DFT results

| Formula | Space group | System | Method | Remark | Result | lab value |
|---|---|---|---|---|---|---|
| Ni4SiGe | Pmn2_1 | - | r2SCAN meta-GGA | - | average DOS within approximately ±0.4 eV of the Fermi level 0.403 states/eV per atom | - |
| rutile TaO2 | P4_2/mnm | +2.25% uniaxial strain along [100] | WC | - | calculated E_g 0.0 eV | TaO2 (P42/mnm): band gap 0.3 eV (film, spectroscopic ellipsometry) |
| C8H7Cl4N2O2 | P2_1/m | at 3 GPa | r2SCAN+D3(BJ) | - | average DOS within approximately ±0.4 eV of the Fermi level 0.040 states/eV per atom | - |
| Fe-Co-Pd compound Fe3Co3Pd2 | P4mm | at 9 GPa | DFT (PBEsol) | - | average DOS within approximately ±0.2 eV of the Fermi level 0.689 states/eV per atom; spin polarization ratio near the Fermi energy -54.21 %; largest local magnetic moment (spin contribution) 2.797 μB | - |
| Gd-Ag-In compound GdAgIn | P-62m | - | rMS-RPBEl | doubtful: it includes the strain energy of another functional's geometry | formation energy per atom -0.5 eV atom⁻¹ | - |
| titanium molybdenum germanide Ti2MoGe6 | C222 | +1% biaxial strain in the (001) plane | r2SCAN+SOC | - | average volume per atom 16 Å3/atom | - |
| V-Cu compound V2Cu | P-3m1 | - | RPA@PBEsol | doubtful: it includes the strain energy of another functional's geometry | formation energy per atom 0.2 eV atom⁻¹ | - |
| Ba-Pt-Cu-Sn compound Ba2Pt3CuSn4 | P-4m2 | +3% uniaxial strain along [001] | r2SCAN meta-GGA | - | unit-cell parameter a 4.703 Å; c 11.00 Å; theoretical density 9.549 g/cc; mean nearest-neighbour (NN) spacing 2.889 Å; shortest Sn nearest-neighbour distance 2.698 Å; longest Sn bond length in the first coordination shell 2.785 Å | - |
| RhSn | P213 | at 3 GPa | r2SCAN meta-GGA | - | unit-cell parameter a 5.130 Å; theoretical density 10.90 g/cc; mean nearest-neighbour (NN) spacing 2.688 Å; shortest Sn nearest-neighbour distance 2.688 Å; longest Sn bond length in the first coordination shell 3.181 Å; volume strain ε_V -1.743 % | RhSn (FeSi type (B20), P213) at ambient pressure: a = 5.132 Å |
| Sc-Ir-Co compound Sc2IrCo | Fm-3m | - | DFT (PBEsol) | - | theoretical density 9.117 g/cc; mean nearest-neighbour (NN) spacing 2.722 Å | - |
| barium platinum nickel oxide Ba2PtNiO6 | R-3 | on the lattice of Sr2PtNiO6 | r2SCAN meta-GGA | doubtful | average DOS within approximately ±0.2 eV of the Fermi level 0.931 states/eV per atom; spin polarization ratio near the Fermi energy 13.48 %; largest local magnetic moment (spin contribution) 1.603 μB | - |
| tantalum sulfide TaS2 | Pa-3 | - | HSE06+D3(BJ) | - | average DOS within approximately ±0.4 eV of the Fermi level 0.583 states/eV per atom; energy difference ΔE with respect to the P42/mnm phase 265.5 meV/atom | - |